First-principles data

PBE0 run on MgV2O5 in Cmcm finished: E_f = -2.74 eV/atom
DFT-r2SCAN run on antiperovskite Mn₃PtN finished: V/N = 12.7 Å^3/atom [experiment: volume = 12.53 Å³/atom (diffraction)]
DFT-r2SCAN run on MgScO(BO3) in Pnma finished: V/N = 10.2 Å^3/atom
r²SCAN+rVV10 run on MgHg2CdTe4 in I-42m finished: K0 = 42 GPa